First-principles data

Lu2Si2O7 (space group C2/m)
functional: vdW-DF-C09
remark: doubtful: it includes the strain energy of another functional's geometry
formation energy per atom: -3.3 eV per atom

Sr2MgAl3 (space group Cm, monoclinic)
functional: GAM
remark: doubtful: it includes the strain energy of another functional's geometry
formation energy per atom: 0.4 eV per atom

MoTeSe (space group Pmn2_1, orthorhombic)
functional: GGA-PBEsol
formation energy per atom: -0.3 eV per atom

ordered PbSe0.5S0.5 (space group P-4m2, tetragonal)
functional: HSE
remark: doubtful: it includes the strain energy of another functional's geometry
formation energy per atom: -0.4 eV per atom

NaLiCa2Cl6 (space group R3, rhombohedral)
functional: GGA-PBEsol
formation energy per atom: -2.2 eV per atom

AgVI4 (space group C2, monoclinic)
functional: MACE-MPA-0 (machine-learned potential)
formation energy per atom: -0.5 eV per atom

Fe7Ge (space group I4/mmm)
functional: r²SCAN
formation energy per atom: -0.1 eV per atom

Ca2BiI (space group P3m1, trigonal)
functional: AM05
formation energy per atom: -1.1 eV per atom

LaN2 (space group Fm-3m)
functional: r²SCAN
remark: doubtful
formation energy per atom: 0.4 eV per atom

Pt2Al3 (space group P6_3/mmc, hexagonal)
functional: r²SCAN
formation energy per atom: -0.9 eV per atom
measured: Pt2Al3 (P-3m1): formation enthalpy -475 kJ/mol (quoted from the de Boer and Pretorius compilations)

cubic CaNbO3
functional: GGA-PBEsol
formation energy per atom: -2.8 eV per atom

Cu2SiS2Te (space group Imm2, orthorhombic)
functional: r²SCAN
formation energy per atom: -0.4 eV per atom

PbCd3S3Te (space group R3m, rhombohedral)
functional: PBEsol+D3
remark: doubtful: it includes the strain energy of another functional's geometry
formation energy per atom: -0.5 eV per atom

TiFe4Ir (space group F-43m, cubic)
functional: GGA-PBEsol
formation energy per atom: -0.2 eV per atom

Ge2Bi2Te5 (space group P1, triclinic), P1 order with 56% unlike pairs
functional: r²SCAN
formation energy per atom: -0.1 eV per atom
measured: Ge2Bi2Te5 (P-3m1): formation enthalpy -210 kJ/mol (powder, 298 K, EMF of concentration cells)

MgIn2S4 (space group P6_3mc, hexagonal)
functional: r²SCAN+rVV10
remark: doubtful: it includes the strain energy of another functional's geometry
formation energy per atom: -1.0 eV per atom

Ti2SiN (space group R-3m, rhombohedral)
functional: r²SCAN+SOC
formation energy per atom: -1.2 eV per atom

Mg3Cu4Al (space group I4/mmm, tetragonal)
functional: PET-OMat-S (machine-learned potential)
formation energy per atom: -0.1 eV per atom

TaRu5CoAl5 (space group I-4m2, tetragonal)
functional: rev-vdW-DF2
remark: doubtful: it includes the strain energy of another functional's geometry
formation energy per atom: -0.7 eV per atom

Li2BeSiTe4 (space group Ama2)
functional: r²SCAN
remark: doubtful: it relaxed to a cell whose proportions differ from the given one's by over 8%
formation energy per atom: -0.5 eV per atom

V2Sn (space group Cmcm, orthorhombic)
functional: GGA-PBEsol
remark: doubtful: the cells may differ in a second way, such as a distortion that only some of them made, so their differences needn't come from the stated change
formation energy per atom: -0.1 eV per atom

Sn7Ge2Si5 (space group R3m, rhombohedral)
functional: r²SCAN
formation energy per atom: 0.1 eV per atom

Ba2SrRuSe6 (space group R-3, rhombohedral)
functional: MACE-MPA-0 (machine-learned potential)
formation energy per atom: -1.1 eV per atom

C7H7IO4 (space group P-1, triclinic)
functional: LDA
remark: doubtful: it includes the strain energy of another functional's geometry
formation energy per atom: -0.6 eV per atom